{"formula": "Pb4C3Ge", "sg": "Amm2", "case": "ε = +2% along [001], all other strain components zero", "xc": "revPBE+D3(BJ)", "average DOS within approximately ±0.2 eV of the Fermi level [states/eV per atom]": 0.172}
{"formula": "GaSb", "sg": "I-4m2", "xc": "SCAN", "average DOS within approximately ±0.2 eV of the Fermi level [states/eV per atom]": 0.390, "mean Fermi velocity ⟨vF⟩ [10⁵ m/s]": 12.31}
{"formula": "fluorite-type platinum dialuminide", "sg": "Fm-3m", "xc": "AM05", "average DOS within approximately ±0.2 eV of the Fermi level [states/eV per atom]": 0.391, "mean Fermi velocity ⟨vF⟩ [10⁵ m/s]": 9.952, "Hill shear modulus [GPa]": 41.33, "modulus of elasticity (Hill average) [GPa]": 112.9, "C11 [GPa]": 186.3, "C12 [GPa]": 117.0}
{"formula": "Zr6CuZn", "sg": "Pm-3", "xc": "PBE", "average DOS within approximately ±0.2 eV of the Fermi level [states/eV per atom]": 1.083}
{"formula": "Cr3InN4", "sg": "Pm-3m", "xc": "PBE", "remark": "not the ground state; doubtful", "average DOS within approximately ±0.2 eV of the Fermi level [states/eV per atom]": 0.363, "degree of spin polarisation around EF [%]": 65.59}
{"formula": "FeNi9", "sg": "P-6m2", "experiment": "Fe0.1Ni0.9 (alloy, Fm-3m): ordered moment = 2.58 μB (polycrystal, for Fe, 298 K, disordered, neutron scattering)", "xc": "revPBE", "average DOS within approximately ±0.2 eV of the Fermi level [states/eV per atom]": 1.710, "degree of spin polarisation around EF [%]": -80.27, "largest atomic spin magnetic moment [Bohr magnetons]": 2.533}
{"formula": "Ga5PSb4", "sg": "P4/mmm", "xc": "PBEsol", "remark": "doubtful", "average DOS within approximately ±0.2 eV of the Fermi level [states/eV per atom]": 0.483}
{"formula": "Pb5C4Ge", "sg": "Imm2", "xc": "PBEsol", "average DOS within approximately ±0.2 eV of the Fermi level [states/eV per atom]": 0.108}
{"formula": "B2 YCu", "experiment": "C11 = 116 GPa, C12 = 48.4 GPa (300 K, experiment quoted from Morris et al. 2004)", "xc": "PBE", "average DOS within approximately ±0.2 eV of the Fermi level [states/eV per atom]": 0.602, "mean Fermi velocity ⟨vF⟩ [10⁵ m/s]": 5.661, "Hill shear modulus [GPa]": 35.38, "modulus of elasticity (Hill average) [GPa]": 90.62, "C11 [GPa]": 114.5, "C12 [GPa]": 46.00}
{"formula": "beta-divanadium nitride", "xc": "PBEsol", "average DOS within approximately ±0.2 eV of the Fermi level [states/eV per atom]": 0.547}
{"formula": "PtCoPd", "sg": "P3m1", "xc": "LDA", "average DOS within approximately ±0.2 eV of the Fermi level [states/eV per atom]": 1.133, "mean Fermi velocity ⟨vF⟩ [10⁵ m/s]": 3.625, "degree of spin polarisation around EF [%]": -64.77, "largest atomic spin magnetic moment [Bohr magnetons]": 2.040}
{"formula": "SnMoSe4", "sg": "P3m1", "xc": "rev-vdW-DF2", "average DOS within approximately ±0.2 eV of the Fermi level [states/eV per atom]": 0.301}
{"formula": "SnZn3Te4", "sg": "P4/mmm", "case": "pressurized to 4 GPa", "xc": "PBE", "average DOS within approximately ±0.2 eV of the Fermi level [states/eV per atom]": 0.298}
{"formula": "WMoMnB2", "sg": "Cmmm", "xc": "revPBE", "average DOS within approximately ±0.2 eV of the Fermi level [states/eV per atom]": 0.443, "degree of spin polarisation around EF [%]": -3.80, "largest atomic spin magnetic moment [Bohr magnetons]": 1.940}
{"formula": "Ni6In2BiSb", "sg": "Pmm2", "case": "-1% isotropic strain within the (100) plane", "xc": "PBEsol", "average DOS within approximately ±0.2 eV of the Fermi level [states/eV per atom]": 0.570, "energy difference ΔE with respect to the unstrained lattice [meV/atom]": 1.953, "average in-plane stress (σxx + σyy)/2 (tensile > 0) [GPa]": -2.105}
{"formula": "V2O5 (divanadium pentoxide)", "sg": "I4/mmm", "case": "pressurized to 2.5 GPa", "xc": "MS2", "average DOS within approximately ±0.2 eV of the Fermi level [states/eV per atom]": 0.250}